Simulation summary

Within revPBE, NaCl is found to have an elastic stiffness constant C33 of 37.0 GPa, an elastic stiffness constant C44 of 11.9 GPa and an elastic stiffness constant C66 of 11.9 GPa. In experiments on NaCl (Fm-3m), the C44 is 12.65 GPa (NaCl structure, single crystal, 298 K, adiabatic, ultrasonic) and the C66 is 12.8 GPa (single crystal). Within revTPSS, fcc Ir [Fm-3m] is found to have an elastic stiffness constant C33 of 656 GPa, an elastic stiffness constant C44 of 294 GPa and an elastic stiffness constant C66 of 294 GPa. In the lab, it shows a C44 of 256 GPa (single crystal, 300 K). Within BEEF-vdW, rhombohedral Bi [R-3m, rhombohedral] is found to have an elastic stiffness constant C33 of 23.5 GPa, an elastic stiffness constant C44 of 9.1 GPa and an elastic stiffness constant C66 of 19.7 GPa. In the lab, it shows a C33 of 38.1 GPa (single crystal, 301 K, adiabatic), a C44 of 11.3 GPa (single crystal, 293 K, ultrasonic) and a C66 of 19.41 GPa (290 K, ultrasonic pulse echo). Within rVV10, rock-salt NbC [Fm-3m, cubic] is found to have an elastic stiffness constant C33 of 625 GPa, an elastic stiffness constant C44 of 162 GPa and an elastic stiffness constant C66 of 162 GPa. Measurements on it find a C44 of 150 GPa (rock salt, single crystal). Within PBE+D3, alpha-CsCl [Pm-3m, cubic] is found to have an elastic stiffness constant C33 of 35.4 GPa, an elastic stiffness constant C44 of 7.7 GPa and an elastic stiffness constant C66 of 7.7 GPa. Experiment gives it a C44 of 8.04 GPa (CsCl type, single crystal, 298 K, adiabatic). Within r2SCAN+D3, Ag is found to have an elastic stiffness constant C33 of 136 GPa, an elastic stiffness constant C44 of 51.0 GPa and an elastic stiffness constant C66 of 51.0 GPa. Experiment gives it a C44 of 46.12 GPa (fcc, single crystal, 300 K). beta-PbF2 was studied in revPBE, where its elastic stiffness constant C33 equals 95.0 GPa, its elastic stiffness constant C44 equals 17.8 GPa and its elastic stiffness constant C66 equals 17.8 GPa. In experiments on PbF2 (Fm-3m), the C44 is 24.54 GPa (cubic, single crystal, 300 K). Within optB86b-vdW, rock-salt TiC is found to have an elastic stiffness constant C33 of 542 GPa, an elastic stiffness constant C44 of 171 GPa and an elastic stiffness constant C66 of 171 GPa. Experimentally, it has a C44 of 178.8 GPa.